[MS1] Ge1 Na1 P1 (space group R3m, no. 160): calculated energy band gap = 1.09 eV
[LC-ωPBE] ordered Ge0.125Si0.875 (space group Cm, no. 8), -2.4% biaxial strain in the (001) plane: calculated energy band gap = 4.96 eV
[HSE06] K1 O4 S1 (space group P-1, no. 2) (remark: doubtful: it relaxed to a cell whose proportions differ from the given one's by over 8%): calculated energy band gap = 6.77 eV
[HSE06] Cr1 Fe5 Ir2 N2 (space group I4/mmm, no. 139) (remark: doubtful): calculated energy band gap = 0.00 eV
[r2SCAN] beta-Ga2O3, -3% biaxial strain in the (001) plane: calculated energy band gap = 3.17 eV; vs observed: unstrained Ga2O3 (monoclinic, C2/m): band gap = 4.9 eV
[HSE06] Ag3 Fr1 S2 (space group C2/m, no. 12): calculated energy band gap = 2.95 eV
[HSEsol] Au1 Ru2 Sc3 (space group P4/mmm, no. 123): calculated energy band gap = 0.00 eV
[HSE06] K2 O7 Sr1 Ta2 (space group I4/mmm, no. 139), at 6 GPa: calculated energy band gap = 3.57 eV; vs observed: K2 O7 Sr1 Ta2 (I4/mmm): optical gap = 3.8 eV (roughly, at an unstated temperature, by diffuse reflectance, on a powder)
[HSE06] Nb1 Ru1 Ta2 (space group P4/mmm, no. 123), -0.75% biaxial strain in the (100) plane: calculated energy band gap = 0.00 eV
[PBEsol] Y2Sc2CSb2 (space group I4/mmm): calculated energy band gap = 0.00 eV
[vdW-DF-C09] Mo3 Ta1 Ti2 (space group Cmmm, no. 65): calculated energy band gap = 0.00 eV
[PBEsol] C3 Hf1 Zr2 (space group P3m1, no. 156), +0.8% biaxial strain in the (0001) plane: calculated energy band gap = 0.37 eV